{"compound": "MgCdSe₂", "space_group": "Amm2, #38", "system": "+1% equibiaxial strain in (100)", "method": "HSE06", "V/N [Å³/atom]": 29.6}
{"compound": "CFN", "space_group": "I4mm, #107", "method": "HSE06+D3", "calculated density [g cm⁻³]": 1.461, "average nearest-neighbor distance ⟨dNN⟩ [Å]": 1.188, "cell length c [Å]": 5.431, "average distance from the F site to the atoms in its nearest-neighbour shell [Å]": 1.257}
{"compound": "La₂YMn₄Sn₄", "space_group": "Immm, #71", "method": "r²SCAN", "remark": "not the ground state", "net spin moment [μB/atom]": 1.45}
{"compound": "Sr₄SeTe₃", "space_group": "Cmmm, #65", "system": "keeping the Ca₄SeTe₃ lattice", "method": "HSE06", "calculated energy gap [eV]": 1.88}
{"compound": "rosiaite-type PbSb₂O₆", "system": "-4.5% equibiaxial strain in (0001), other strain components zero", "method": "r²SCAN", "directionally averaged hole effective mass (harmonic mean) [mₑ]": 0.617, "strain energy [meV/atom]": 75.36, "average in-plane stress (σxx + σyy)/2 (tensile > 0) [GPa]": -19.60}
{"compound": "InAl2GaAs2Bi2", "space_group": "Cm", "system": "on the lattice of InAl2GaAs2Sb2", "method": "HSE06", "absorption edge at α = 10 μm⁻¹ [eV]": 2.050, "reflectance R at λ = 589 nm [%]": 37.72, "optical constant n at 589 nm": 4.113, "absorption index k at 589 nm": 0.523, "optical constant n at 193 nm": 1.190, "absorption index k at 193 nm": 2.561}
{"compound": "Hf₃PdNi₂", "space_group": "P4/mmm, #123", "method": "r2SCAN+rVV10", "E_f [eV atom⁻¹]": -0.46}
{"compound": "Mg3Zn3S4Te2", "space_group": "P3m1", "method": "GGA-PBEsol", "E_f [eV atom⁻¹]": -0.81}
{"compound": "Pd₃Co", "space_group": "P6₃/mmc, #194", "system": "+1.5% equibiaxial strain in (0001)", "method": "mBEEF", "net spin moment [μB/atom]": 0.78, "experimental value": "unstrained Pd3Co (phase not stated): saturation moment per atom 0.85 μB (extrapolated to 0 K and infinite field, magnetic induction)"}
{"compound": "Y₂ScGaN₄", "space_group": "Fmmm, #69", "method": "GGA-PBEsol", "E_f [eV atom⁻¹]": -1.40}
{"compound": "NaZrPO5", "space_group": "C2/c", "method": "mBJ", "absorption edge at α = 10 μm⁻¹ [eV]": 5.412, "reflectance R at λ = 589 nm [%]": 6.610, "optical constant n at 589 nm": 1.692, "absorption index k at 589 nm": 0.000, "optical constant n at 193 nm": 2.226, "absorption index k at 193 nm": 0.939}
{"compound": "CsIF₂", "space_group": "R3̄m, #166", "method": "GGA-PBEsol", "remark": "without LO-TO splitting", "highest-frequency Γ mode without LO–TO splitting [cm^-1]": 440}
{"compound": "BNH₂", "space_group": "P4₃2₁2, #96", "system": "external pressure of 1.5 GPa", "method": "rVV10", "me* [mₑ]": 1.37}
{"compound": "Mo₄Ru₆CoNi", "space_group": "Cm, #8", "system": "uniaxial strain ∥ [001]: -0.75%", "method": "r²SCAN", "cell length a [Å]": 26.15, "b [Å]": 2.731, "cell length c [Å]": 4.675, "calculated density [g cm⁻³]": 11.20, "average nearest-neighbor distance ⟨dNN⟩ [Å]": 2.615, "shortest Ru nearest-neighbour distance [Å]": 2.533}
{"compound": "Pd4Cu3Pb", "space_group": "I4/mmm", "method": "LDA", "DOS within ~0.2 eV of EF [states/eV per atom]": 0.329}
{"compound": "Ga₄NAs₂P", "space_group": "R3m, #160", "system": "external pressure of 7.5 GPa", "method": "GGA-PBEsol", "V/N [Å³/atom]": 17.7}
{"compound": "TiTa₄Mo", "space_group": "F4̄3m, #216", "method": "PET-OMat-S (machine-learned potential)", "lowest zone-centre optic mode frequency (negative when imaginary) [cm^-1]": 75.56}
{"compound": "RbKS5", "space_group": "Cm", "system": "on the lattice of RbKSe5", "method": "GGA-PBEsol", "average nearest-neighbor distance ⟨dNN⟩ [Å]": 2.411, "average distance from the S site to the atoms in its nearest-neighbour shell [Å]": 2.481}
{"compound": "Cs₂Na₂HfSe₄", "space_group": "C222, #21", "method": "r²SCAN", "E_f [eV atom⁻¹]": -1.49}
{"compound": "Rb₂CaCl₂I₂", "space_group": "I4/mmm, #139", "method": "PET-MAD-S 1.6 (machine-learned potential)", "C44 [GPa]": 4.33, "VRH Poisson's ratio": 0.271, "polycrystalline longitudinal sound velocity [km s⁻¹]": 2.884, "S-wave velocity of the polycrystalline material [km s⁻¹]": 1.616, "elastic Debye temperature θD [K]": 158.7}
{"compound": "Ge₂Sn₇C", "space_group": "Imm2, #44", "method": "r²SCAN", "calculated density [g cm⁻³]": 5.751, "average nearest-neighbor distance ⟨dNN⟩ [Å]": 2.596, "cell length a [Å]": 4.257, "b [Å]": 4.312, "cell length c [Å]": 31.09, "⟨dNN⟩ (Sn site, 4-fold coordination) [Å]": 2.729}
{"compound": "C6H6S6", "space_group": "P21/c", "system": "+0.8% uniaxial strain along [010]", "method": "PET-OMat-S+D3(BJ) (machine-learned potential)", "V/N [Å³/atom]": 12.9, "experimental value": "unstrained C6H6S6 (P21/c): volume 13.81 Å³/atom (293 K, diffraction)"}
{"compound": "Ge₂S₅", "space_group": "C2/m, #12", "method": "HSE06", "average distance from the S site to the atoms in its nearest-neighbour shell [Å]": 2.489}
{"compound": "Hf₂Ta₆SiGe₃", "space_group": "C2, #5", "method": "OFR2", "V/N [Å³/atom]": 16.9}
{"compound": "PdNi₇Si₈", "space_group": "Cm, #8", "method": "rSCAN", "remark": "doubtful: it includes the strain energy of another functional's geometry", "E_f [eV atom⁻¹]": -0.45}
{"compound": "TaRuFeTl", "space_group": "F4̄3m, #216", "method": "r2SCAN+rVV10", "E_f [eV atom⁻¹]": 0.23}
{"compound": "TiFe₂Al", "space_group": "P4/mmm, #123", "method": "rVV10", "V/N [Å³/atom]": 12.5}
{"compound": "Ni₄Ru₅Cu", "space_group": "P4/mmm, #123", "method": "r²SCAN", "E_f [eV atom⁻¹]": 0.23}
{"compound": "MgZn₇Te₈", "space_group": "I4̄2m, #121", "method": "GGA-PBEsol", "V/N [Å³/atom]": 28.6}
{"compound": "Sr₂CoGe", "space_group": "R3m, #160", "method": "MACE-MPA-0 (machine-learned potential)", "E_f [eV atom⁻¹]": -0.25}
{"compound": "MgAg2SiTeSe3", "space_group": "Cm", "system": "Cm order with 50% unlike pairs", "method": "GGA-PBEsol", "ΔE relative to the Cm ordered structure (67% unlike pairs) [meV/atom]": 73.73}
{"compound": "PdFe", "space_group": "Pm3̄m, #221", "system": "keeping the CoFe lattice", "method": "EAM (force field)", "remark": "without LO-TO splitting", "highest-frequency Γ mode without LO–TO splitting [cm^-1]": 313}